DFT results

We ran DFT (r2SCAN) on CaLaZn3In (P3m1) (on the lattice of BaLaZn3In) (remark: without LO-TO splitting) and found that its highest-frequency Γ mode without LO–TO splitting is 156 cm⁻¹.
When Zr2TiN (Immm) is calculated with DFT (PBEsol) (remark: without LO-TO splitting), the highest-frequency Γ mode without LO–TO splitting is 643 cm⁻¹.
When Hf2ZrSSe5 (P3m1) is calculated with rVV10 (remark: without LO-TO splitting), the highest-frequency Γ mode without LO–TO splitting is 287 cm⁻¹.
When Ga3PSb2 (P3m1) (+3% shear strain between [0001] and [11-20]) is calculated with PET-OMat-S (machine-learned potential) (remark: without LO-TO splitting), the highest-frequency Γ mode without LO–TO splitting is 325 cm⁻¹.
We ran r2SCAN+rVV10 on rhombohedral Zn2Pb3Se5 (R3m, rhombohedral) (+2% isotropic strain within the (0001) plane) (remark: without LO-TO splitting) and found that its highest-frequency Γ mode without LO–TO splitting is 241 cm⁻¹.
When tetragonal SnAu2Sc (I4/mmm, tetragonal) is calculated with DFT (PBEsol) (remark: without LO-TO splitting), the highest-frequency Γ mode without LO–TO splitting is 170 cm⁻¹.
When tetragonal Ca2RbCsSb2 (P4mm, tetragonal) is calculated with MACE-MPA-0 (machine-learned potential) (remark: without LO-TO splitting), the highest-frequency Γ mode without LO–TO splitting is 179 cm⁻¹.
We ran PET-OMat-S (machine-learned potential) on TaIrGa5 (P4/mmm) (remark: without LO-TO splitting) and found that its highest-frequency Γ mode without LO–TO splitting is 238 cm⁻¹.
When Si2CGe (Fmm2) (-1.6% uniaxial strain along [001]) is calculated with MACE-MPA-0 (machine-learned potential) (remark: without LO-TO splitting), the highest-frequency Γ mode without LO–TO splitting is 479 cm⁻¹.
When monoclinic La3NOS2 (C2/m, monoclinic) (+2.25% shear deformation between [100] and [010]) is calculated with DFT (r2SCAN) (remark: without LO-TO splitting), the highest-frequency Γ mode without LO–TO splitting is 533 cm⁻¹.
When ScAlN2 (P4/mmm) (+1.6% biaxial strain in the (001) plane, other dimensions held) is calculated with PET-MAD-S 1.6 (machine-learned potential) (remark: without LO-TO splitting), the highest-frequency Γ mode without LO–TO splitting is 637 cm⁻¹.
When Pb2CaSbBr2Cl (P4/mmm) is calculated with DFT (PBEsol) (remark: without LO-TO splitting), the highest-frequency Γ mode without LO–TO splitting is 195 cm⁻¹.
We ran DFT (PBEsol) on tetragonal Mg2STe (I-42d, tetragonal) (at a pressure of 2 GPa) (remark: without LO-TO splitting) and found that its highest-frequency Γ mode without LO–TO splitting is 358 cm⁻¹.
We ran PET-OMAD-S (machine-learned potential) on orthorhombic CuSb2 (Pnnm, orthorhombic) (remark: without LO-TO splitting) and found that its highest-frequency Γ mode without LO–TO splitting is 206 cm⁻¹.
We ran DFT (PBEsol) on cubic MoYRa2O6 (Fm-3m, cubic) (remark: without LO-TO splitting) and found that its highest-frequency Γ mode without LO–TO splitting is 750 cm⁻¹.
We ran DFT (r2SCAN) on trigonal ZnMnBaF6 (P312, trigonal) (remark: without LO-TO splitting) and found that its highest-frequency Γ mode without LO–TO splitting is 428 cm⁻¹.
When orthorhombic Pt5Mn (Cmmm, orthorhombic) is calculated with hybrid DFT (HSE06) (remark: without LO-TO splitting), the highest-frequency Γ mode without LO–TO splitting is 220 cm⁻¹.
When niobium gallium carbide MAX phase (P6_3/mmc, hexagonal) (+1.2% isotropic strain within the (11-20) plane) is calculated with PET-MAD-S 1.6 (machine-learned potential) (remark: without LO-TO splitting), the highest-frequency Γ mode without LO–TO splitting is 603 cm⁻¹.
We ran DFT (PBEsol) on double perovskite NbScBa2O6 (remark: without LO-TO splitting) and found that its highest-frequency Γ mode without LO–TO splitting is 792 cm⁻¹.
We ran DFT (PBEsol) on cubic zirconium monogermanide (Fm-3m, cubic) (remark: without LO-TO splitting) and found that its highest-frequency Γ mode without LO–TO splitting is 252 cm⁻¹.
We ran DFT (r2SCAN) on 6H-carborundum (P6_3mc, hexagonal) (+1.6% isotropic strain within the (0001) plane) (remark: without LO-TO splitting) and found that its highest-frequency Γ mode without LO–TO splitting is 939 cm⁻¹. As measured, unstrained SiC (3C (zinc blende), F-43m) has a highest zone-centre phonon of 797.5 cm⁻¹ (292 K, FTIR reflectance).
When trigonal GaSrP (P3m1, trigonal) is calculated with DFT (r2SCAN) (remark: without LO-TO splitting), the highest-frequency Γ mode without LO–TO splitting is 260 cm⁻¹.
We ran SG4 on monoclinic GaNaSe2S (Cm, monoclinic) (remark: without LO-TO splitting) and found that its highest-frequency Γ mode without LO–TO splitting is 334 cm⁻¹.
We ran DFT (PBEsol) on tetragonal Al3AuAs2Se2 (P-4m2, tetragonal) (remark: without LO-TO splitting) and found that its highest-frequency Γ mode without LO–TO splitting is 384 cm⁻¹.
We ran DFT (PBEsol) on hexagonal CuAgK2Te2 (P-6m2, hexagonal) (remark: without LO-TO splitting) and found that its highest-frequency Γ mode without LO–TO splitting is 180 cm⁻¹.
We ran PET-OMat-S (machine-learned potential) on tetragonal CoRuZrP2 (I-4m2, tetragonal) (remark: without LO-TO splitting) and found that its highest-frequency Γ mode without LO–TO splitting is 500 cm⁻¹.
We ran DFT (r2SCAN) on A15 IrV3 (Pm-3n, cubic) (+1.2% isotropic strain within the (111) plane) (remark: without LO-TO splitting) and found that its highest-frequency Γ mode without LO–TO splitting is 337 cm⁻¹.
We ran PET-OMAD-S (machine-learned potential) on tetragonal AlGaRu2 (P4/mmm, tetragonal) (remark: without LO-TO splitting) and found that its highest-frequency Γ mode without LO–TO splitting is 326 cm⁻¹.
We ran DFT (r2SCAN) on tetragonal Zn4CoMn (P4/mmm, tetragonal) ([100] axis strained uniaxially by -2%) (remark: doubtful; without LO-TO splitting) and found that its highest-frequency Γ mode without LO–TO splitting is 241 cm⁻¹.
We ran hybrid DFT (HSE06) on tetragonal Au4Nb (I4/m, tetragonal) ([001] axis strained uniaxially by -0.8%) (remark: without LO-TO splitting) and found that its highest-frequency Γ mode without LO–TO splitting is 164 cm⁻¹.
When Sn2Si3C4Ge (I-4m2) is calculated with DFT (r2SCAN) (remark: without LO-TO splitting), the highest-frequency Γ mode without LO–TO splitting is 725 cm⁻¹.
We ran DFT (r2SCAN) on trigonal CdPb2S2Se (P-3m1, trigonal) (remark: without LO-TO splitting) and found that its highest-frequency Γ mode without LO–TO splitting is 245 cm⁻¹.